Calculated properties

PBEsol gives MgZn2S2Se (P3m1) a cell volume per atom of 21 Å3/atom.

PBEsol gives IrO$_{2}$ (iridium dioxide) (#205) a cell volume per atom of 10 Å3/atom. In experiments on IrO2 (P42/mnm), the volume is 10.68 Å³/atom (diffraction).

PBEsol predicts that NbZrC$_{2}$ (#166) has a cell volume per atom of 12 Å3/atom.

PBE predicts that Pb$_{3}$SiGe$_{4}$ (#215) has a cell volume per atom of 30 Å3/atom.

PBEsol predicts that Ag2AlGaO4 (P2/m) has a cell volume per atom of 11 Å3/atom.

PBEsol predicts that ordered Hg$_{0.5}$Cd$_{0.5}$S$_{0.5}$Te$_{0.5}$ (#156) has a cell volume per atom of 30 Å3/atom.

Stillinger-Weber (force field) predicts that ordered ZnS$_{0.4}$Se$_{0.6}$ (#119) has a cell volume per atom of 22 Å3/atom.

PET-MAD-S 1.6 (machine-learned potential) predicts that Mo$_{2}$WNb$_{2}$ (#12) has a cell volume per atom of 17 Å3/atom.

r2SCAN predicts that ordered KI$_{0.25}$Br$_{0.5}$Cl$_{0.25}$ (#139) has a cell volume per atom of 33 Å3/atom.

PET-OMat-S (machine-learned potential) gives AlBP$_{2}$ (#8) a cell volume per atom of 16 Å3/atom.

PBEsol gives TiN (titanium mononitride) (#187) a cell volume per atom of 10 Å3/atom. Experimentally, TiN (Fm-3m) has a volume of 9.49 Å³/atom (diffraction).

PBE predicts that LaAlO$_{3}$ (lanthanum aluminum oxide) (#74) has a cell volume per atom of 11 Å3/atom. In the lab, LaAlO3 (Pm-3m) shows a volume of 11.11 Å³/atom (diffraction).

PBE gives NiLaSi (#109) a cell volume per atom of 21 Å3/atom.

non-SCC DFTB (tight binding) predicts that α-cristobalite SiO2 (P43212) has a cell volume per atom of 14 Å3/atom. Experiment gives it a volume of 14.27 Å³/atom (diffraction).

r2SCAN gives ZnSnSi$_{2}$O$_{6}$ (#15) a cell volume per atom of 13 Å3/atom.

PET-OMAD-S (machine-learned potential) predicts that ordered Cd$_{0.25}$Mg$_{0.25}$Zn$_{0.5}$S$_{0.75}$Se$_{0.25}$ (#8) has a cell volume per atom of 22 Å3/atom.

PBE predicts that Mo (molybdenum) has a cell volume per atom of 16 Å3/atom. As measured, it has a volume of 15.57 Å³/atom (diffraction).

PET-MAD-S 1.6 (machine-learned potential) predicts that CuAu-ordered In$_{0.5}$Ga$_{0.5}$Sb has a cell volume per atom of 32 Å3/atom.

MACE-MPA-0+D3(BJ) (machine-learned potential) gives NbScN$_{2}$Br$_{2}$ (#25) a cell volume per atom of 20 Å3/atom.

PBEsol gives K$_{3}$SbO$_{4}$ (#13) a cell volume per atom of 16 Å3/atom.

r2SCAN predicts that Al6AsP2Sb3 (P31m) has a cell volume per atom of 25 Å3/atom.

LDA predicts that Fe$_{7}$MnNb$_{2}$Ti$_{2}$ (#156) has a cell volume per atom of 12 Å3/atom.

SCAN gives ordered PbMo$_{0.5}$W$_{0.5}$O$_{4}$ (#82) a cell volume per atom of 15 Å3/atom.

r2SCAN gives V$_{3}$NbSe$_{8}$ (#12) a cell volume per atom of 20 Å3/atom.

PET-OMat-S+D3(BJ) (machine-learned potential) predicts that ε-gallium(II) telluride has a cell volume per atom of 30 Å3/atom. As measured, GaTe (C2/m) has a volume of 29.94 Å³/atom (diffraction).

SevenNet-0 (machine-learned potential) gives Hf$_{3}$C$_{2}$N (#71) a cell volume per atom of 12 Å3/atom.

LDA gives Zr3CN2 (Immm) a cell volume per atom of 12 Å3/atom.

GFN1-xTB (tight binding) gives Si$_{7}$C (#215) a cell volume per atom of 19 Å3/atom.

MACE-MPA-0 (machine-learned potential) gives NiPt$_{2}$Co$_{4}$ (#12) a cell volume per atom of 13 Å3/atom.

PBEsol predicts that ordered Cd$_{0.5}$Hg$_{0.5}$Se (#156) has a cell volume per atom of 29 Å3/atom.

r2SCAN predicts that ordered MgS$_{0.75}$Te$_{0.25}$ (#38) has a cell volume per atom of 25 Å3/atom.

PBEsol+D3 gives hexagonal cadmium(II) telluride (#186) a cell volume per atom of 33 Å3/atom. In experiments on CdTe (F-43m), the volume is 34.01 Å³/atom (diffraction).